crystal	symmetry	theory	result	lab value
tetragonal Fe₅SiB₂(102)	#140	r2SCAN	work function 4.67 eV	-
orthorhombic Pd₇Se₄	#18	r2SCAN	width of the photon-energy interval showing hyperbolic behaviour 0.00 eV; chroma √(a*² + b*²) 8; CIE L* 78; colour coordinate a* -1; CIELAB yellow-blue coordinate b* 8; smallest principal plasma frequency ħω_p 2.04 eV	-
rock-salt NaBr	Fm-3m	HSE06	calculated electronic band gap 5.50 eV	band gap = 7.1 eV
tetragonal Ba₆Ga₂O₈(O₂)	#87	a learned potential, harmonic, on a structure that the potential relaxed and DFT didn't	frequency of the softest zone-centre optic mode with a machine-learning interatomic potential (negative when imaginary) 34 cm^-1; highest Γ-point phonon frequency without LO-TO splitting (machine-learning potential) 981 cm^-1; lowest cell-doubling zone-boundary phonon frequency (MLIP, imaginary modes shown as negative) 38 cm^-1; most negative phonon frequency (MLIP, 0 if no imaginary modes) 0 cm^-1; maximum phonon frequency (machine-learning potential) 981 cm^-1; MLIP-predicted mean phonon wavenumber 262 cm^-1	-